Calculated properties

[PBEsol] CsZnScS3 [Cmcm] (remark: with a line 88% as strong at 216 cm⁻¹): ν of the most intense IR absorption = 196 cm-1
[r²SCAN] LaLu2ScTe6 [Cmc21, #36] (remark: with a line 95% as strong at 120 cm⁻¹): ν of the most intense IR absorption = 165 cm-1
[r2SCAN+U] O7TiV2 [P21/c, #14]: ν of the most intense IR absorption = 670 cm-1, I_IR of the most intense line = 4151 km/mol per formula unit, total integrated infrared absorption intensity per unit volume = 130.66 km/mol per Å³, fraction of the total IR intensity in the strongest line = 18 %, ω_max(Γ) without LO-TO splitting = 1035 cm-1
[r2SCAN+U] GaVO4 (gallium vanadate) [C2/m, #12]: ν of the most intense IR absorption = 489 cm-1, I_IR of the most intense line = 1835 km/mol per formula unit, total integrated infrared absorption intensity per unit volume = 126.31 km/mol per Å³, fraction of the total IR intensity in the strongest line = 21 %, ω_max(Γ) without LO-TO splitting = 962 cm-1
[r2SCAN+U] Ba2NiO6Te [Fm-3m, #225]: ν of the most intense IR absorption = 599 cm-1, I_IR of the most intense line = 2795 km/mol per formula unit, total integrated infrared absorption intensity per unit volume = 53.05 km/mol per Å³, fraction of the total IR intensity in the strongest line = 39 %, ω_max(Γ) without LO-TO splitting = 705 cm-1; vs lab value: Ba2NiO6Te (R-3m): highest zone-centre phonon = 752 cm⁻¹ (polycrystal, 300 K, Raman)